1. Cl6CuRb2Sb (No. 225): r²SCAN hole effective mass mh* harmonically averaged over directions 0.405 m0
2. HgCd3S2Se2 (P3m1): r²SCAN calculated energy gap 0.6 eV
3. GeO8SiSn2 (No. 65): GGA-PBEsol calculated minimum vertical band gap 1.426 eV
4. HfO6Pb2Ti (No. 160): GGA-PBEsol atomic volume 13 Å³/atom
5. CuGaSSe (No. 156), +1% biaxial strain in the (11-20) plane: PBE+D3 calculated energy gap 0.0 eV [expt.: unstrained CuGaSSe (I-42d): optical gap 1.92 eV (temperature not clearly stated, probably 77 K, absorption)]
6. CsCl-type MnNi: MACE-MPA-0 (machine-learned potential) atomic volume 13 Å³/atom [expt.: volume 13.23 Å³/atom (diffraction)]
7. MnO6Sr2Ti (No. 225): PBE+U (remark: not the ground state) calculated energy gap 1.3 eV
8. Ag3AsSe4 (No. 121): GGA-PBE E_f -0.1 eV atom⁻¹
9. boron antimonide (No. 216): PBE+D3(BJ) atomic volume 18 Å³/atom
10. NiPtS2 (No. 47), -1.5% biaxial strain in the (001) plane: SevenNet-l3i5 (machine-learned potential) strain-induced change in total energy 2.989 meV atom⁻¹, avg. in-plane stress (+ = tension) -1.828 GPa
11. AlNW2 (No. 194), on the lattice of Ti2AlN: PBEsol+SOC DOS at the Fermi level 0.805 states/eV per atom
12. N11Si6Y3 (No. 100), +1% uniaxial strain along [001]: GGA-PBE average electron effective mass 0.98 m0
13. AlGaP2 (No. 115): GFN1-xTB (tight binding) arithmetic mean of the Voigt and Reuss shear moduli 37.54 GPa, polycrystalline Young's modulus (Hill) 95.41 GPa, elastic tensor component C11 126.3 GPa, elastic tensor component C12 30.40 GPa, elastic tensor component C13 51.91 GPa, elastic tensor component C33 103.5 GPa
14. GaO3Sc (No. 185): r²SCAN unit-cell parameter a 5.719 Å, cell length c 11.51 Å, density 4.972 g/cm3, mean NN distance 1.959 Å
15. TiReS4, sheet, +0.75% biaxial strain in its plane: GGA-PBEsol electronic DOS in a window of about ±0.2 eV centered on the Fermi energy 0.307 states/eV per atom, strain-induced change in total energy 1.265 meV atom⁻¹, average in-plane stress (tensile positive) 1.075 N/m
16. MgZnO2 (R-3m), -2.4% uniaxial strain along [1-100]: rigid-ion Morse (force field) atomic volume 9 Å³/atom